DFT results

Task: estimate the DFT-PBEsol result for ScPt5In2 [I4/mmm] (+1.5% biaxial strain in the (001) plane, other dimensions held).
Answer: density of states within about 0.2 eV of the Fermi level 0.287 states/eV per atom, energy relative to the unstrained cell 8.887 meV/atom and mean in-plane stress, positive in tension 5.664 GPa

Task: estimate the PET-OMAD-S (machine-learned potential) result for Ga2Al5As4Bi3 [R3m].
Answer: lowest optical phonon at the zone centre (negative if imaginary) 22.96 cm⁻¹

Q: What does DFT-r2SCAN give for Pd$_2$Pt$_2$Al [I4/mmm] (+3% uniaxial strain along [100])?
A: The density of states within about 0.2 eV of the Fermi level is 0.942 states/eV per atom and the uniaxial stress, positive in tension is 2.936 GPa.

Q: What does HSE06+BSE give for post-perovskite magnesium metagermanate [Cmcm] (+1% biaxial strain in the (001) plane)?
A: The refractive index at 589 nm with excitons is 2.010.
Experiment gives unstrained MgGeO3 (phase not stated) a refractive index of 1.755 (at 589 nm, middle principal value).

Q: What does PET-OMat-S (machine-learned potential) give for MgTaPtAu [P4/mmm]?
A: The energy relative to the P4mm order is 11.47 meV/atom.

Task: estimate the PET-OMat-S (machine-learned potential) result for ordered In$_{0.75}$Ga$_{0.25}$VO$_4$ [C2].
Answer: volume 11.2 Å³ per atom

Task: estimate the DFT-r2SCAN result for TaV$_3$Au$_8$ [Immm].
Answer: density 15.55 g/cm³, mean distance to the nearest neighbour 2.677 Å, lattice constant a 4.605 Å, lattice constant b 8.060 Å, lattice constant c 10.99 Å and mean distance from the V site to its 14 nearest neighbours 2.973 Å

Q: What does DFT-r2SCAN give for RhNi$_3$ [Pmmn]?
A: The density of states within about 0.2 eV of the Fermi level is 1.202 states/eV per atom, the spin polarisation near the Fermi level is -74.58 %, the shear modulus (Hill average) is 72.44 GPa, the Young's modulus (Hill average) is 196.5 GPa, the largest spin moment on one atom is 0.983 μB and the Poisson's ratio (Hill average) is 0.356.

Q: What does HISS give for Ti2WRuN4 [P-6m2]?
A: The theoretical band gap is 0.00 eV.

Task: estimate the DFT-PBEsol result for ordered Ba$_{0.25}$Sr$_{0.75}$ZrO$_3$ [P-42m] (+0.5% biaxial strain in the (001) plane).
Answer: volume 14.0 Å³ per atom

Q: What does DFT-r2SCAN give for CsClF$_2$ [R-3m] (remark: doubtful)?
A: The hole mass (harmonic mean over directions) is 4.204 m_e.

Q: What does DFT-PBEsol give for BaZrN$_2$ [P4/nmm] (+1.5% uniaxial strain along [001])?
A: The hole mass (harmonic mean over directions) is 0.460 m_e, the energy relative to the unstrained cell is 1.079 meV/atom and the uniaxial stress, positive in tension is 1.366 GPa.

Q: What does HSE06+D3(BJ) give for VTiSe$_3$Te [Cm]?
A: The largest spin moment on one atom is 1.702 μB.

Task: estimate the PET-OMat-S (machine-learned potential) result for CaCo$_2$Ga$_2$ [I4/mmm].
Answer: formation energy -0.26 eV per atom

Task: estimate the DFT-PBEsol result for LaCrC$_2$ [Amm2] (at 8 GPa).
Answer: longest distance from C to its first shell of neighbours 1.437 Å and change in volume -5.082 %

Q: What does HSE06+D3(BJ) give for ordered Ta$_{0.5}$Nb$_{0.5}$O$_2$ [R3m]?
A: The formation energy is -2.21 eV per atom.

Task: estimate the DFT-PBEsol result for Ti4C2TeSe [P-6m2].
Answer: shear modulus (Hill average) 116.2 GPa, Young's modulus (Hill average) 282.1 GPa, elastic constant C11 306.4 GPa, elastic constant C12 91.69 GPa, elastic constant C13 95.37 GPa and elastic constant C33 302.0 GPa

Q: What does DFT-r2SCAN give for Mo$_6$AlSi [P4/mmm] (remark: doubtful: the cell is unstable against strain in DFT)?
A: The elastic constant C11 is 206.9 GPa, the elastic constant C12 is 291.1 GPa, the elastic constant C13 is 204.7 GPa, the elastic constant C33 is 291.9 GPa and the elastic constant C44 is 72.57 GPa.

Task: estimate the DFT-PBEsol result for α-cesium lead iodide.
Answer: volume 49.1 Å³ per atom
When CsPbI3 (Pnma) is measured, the volume is 44.51 Å³/atom (295 K, diffraction).

Q: What does PET-OMAD-S (machine-learned potential) give for RbNiO$_6$I [P312]?
A: The bulk modulus is 56 GPa.

Task: estimate the rev-vdW-DF2 result for NaHSe (sodium hydrogen selenide) [C2/m].
Answer: density 2.381 g/cm³, mean distance to the nearest neighbour 1.950 Å, lattice constant a 8.867 Å, lattice constant b 4.832 Å, β of the conventional cell 112.4 ° and shortest distance from Na to another atom 2.873 Å

Task: estimate the DFT-PBEsol result for TiWCo3 [Cc].
Answer: formation energy -0.15 eV per atom

Q: What does WC give for NaCl-type lutetium bismuthide (-1.5% uniaxial strain along [001])?
A: The volume is 28.6 Å³ per atom.

Q: What does vdW-DF give for MgCd$_2$SnO$_4$ [Imm2] (remark: doubtful: it relaxed to a cell whose proportions differ from the given one's by over 8%)?
A: The volume is 19.2 Å³ per atom.

Task: estimate the DFT-PBEsol result for Sn2Ge3Se3Te2 [R-3m].
Answer: formation energy -0.26 eV per atom

Q: What does r2SCAN+D3(BJ) give for C$_{18}$H$_{10}$Br$_2$O$_2$S$_2$ [P2$_1$/c]?
A: The density is 2.036 g/cm³, the mean distance to the nearest neighbour is 1.275 Å, the lattice constant a is 4.828 Å, the lattice constant b is 16.06 Å, the lattice constant c is 10.24 Å and the β of the conventional cell is 97.83 °.

Task: estimate the PET-OMat-S (machine-learned potential) result for Ti$_2$SnN [P6$_3$/mmc].
Answer: volume 14.6 Å³ per atom

Task: estimate the HSE12 result for Li$_2$GeTe$_3$ [Cc].
Answer: hole mass (harmonic mean over directions) 0.687 m_e

Q: What does Stillinger-Weber (force field) give for Cd₃SSeTe [Imm2] (remark: without LO-TO splitting)?
A: The highest zone-center phonon frequency is 363 cm⁻¹.

Task: estimate the DFT (LDA) result for ZrMoSi [Pnma].
Answer: density of states within about 0.4 eV of the Fermi level 0.490 states/eV per atom

Q: What does PET-OMat-S (machine-learned potential) give for K$_2$CaMnV$_2$O$_8$ [P-3m1]?
A: The volume is 14.6 Å³ per atom.

Task: estimate the DFT (LDA) result for Pb3S2Se [P63/mmc].
Answer: mean electron effective mass 0.25 electron masses